Ga$_{3}$V$_{3}$N$_{8}$ in P$\bar{6}$, uniaxial [11$\bar{2}$0] strain of -0.8% | r²SCAN | volume 12.9 Å³ per atom
spinel MnIn$_{2}$O$_{4}$ | PBE+U | volume 13.8 Å³ per atom
hexagonal FeTe in P63/mmc | CHGNet 0.3.0 (machine-learned potential) | volume 18.4 Å³ per atom [measured: volume 17.67 Å³/atom (diffraction)]
TaTe$_{4}$ in P4/mcc | WC | volume 28.6 Å³ per atom [measured: TaTe4 (P4cc): volume 28.89 Å³/atom (diffraction)]
Mn6InGaN2 in P4/mmm, -3% biaxial strain in the (001) plane | MACE-MPA-0 (machine-learned potential) | volume 11.3 Å³ per atom
TaNbC in P3m1, -0.75% biaxial strain in the (0001) plane | GGA-PBEsol | volume 13.6 Å³ per atom
BiVO$_{4}$ in P$\bar{4}$m2, 5 GPa | GGA-PBE | volume 11.8 Å³ per atom [measured: BiVO4 (Pbcn) at ambient pressure: volume 13.46 Å³/atom (diffraction)]
wurtzite ZnS in P63mc, +2% biaxial strain in the (0001) plane | PET-MAD-S 1.6 (machine-learned potential) | volume 20.2 Å³ per atom [measured: unstrained ZnS (P63mc): volume 19.81 Å³/atom (diffraction)]
Cs₂SnPCl in P-6m2 | r²SCAN | volume 42.1 Å³ per atom
InCu3O2 in R-3m | r²SCAN | volume 15.7 Å³ per atom
In$_{3}$Ga$_{5}$Se$_{6}$S$_{2}$ in P3m1, (0001) in-plane biaxial strain of +2% | r2SCAN+D3(BJ) | volume 26.3 Å³ per atom
Pt$_{2}$NCl in P$\bar{4}$m2 | PET-OMat-S (machine-learned potential) | volume 15.8 Å³ per atom
Mg4SnSiO8 in P3m1, +1% uniaxial strain along [0001] | DFT-LDA | volume 11.1 Å³ per atom
TaW2Re in F-43m | r²SCAN | volume 16.1 Å³ per atom
Ta2NbW2C5 in C2/m | PET-OMAD-S (machine-learned potential) | volume 10.7 Å³ per atom
In$_{6}$AlP$_{3}$Sb$_{4}$ in R3m | GGA-PBEsol | volume 29.7 Å³ per atom
Ga$_{5}$Al$_{5}$C$_{6}$As$_{2}$ in P3m1, (0001) in-plane biaxial strain of +1% | GGA-PBEsol | volume 14.4 Å³ per atom
MgCoO$_{2}$ in R$\bar{3}$m, 2 GPa | SevenNet-l3i5 (machine-learned potential) | volume 9.5 Å³ per atom
NbAs$_{2}$ in Pa$\bar{3}$ | PET-OMat-S (machine-learned potential) | volume 22.2 Å³ per atom [measured: NbAs2 (C2/m): volume 18.01 Å³/atom (295 K, diffraction)]
NbP in Fm-3m | GGA-PBEsol | volume 15.8 Å³ per atom
Ir4Cd in R-3m, +1.5% biaxial strain in the (0001) plane | r²SCAN | volume 15.4 Å³ per atom
Ge$_{5}$SiN$_{8}$ in I$\bar{4}$ | DFT-LDA | volume 10.8 Å³ per atom
Ta in Fm-3m | GGA-PBE | volume 18.9 Å³ per atom [measured: Ta (P-421m): volume 18.41 Å³/atom (diffraction)]
CaV$_{4}$O$_{8}$ in R$\bar{3}$m | GGA-PBEsol | volume 12.0 Å³ per atom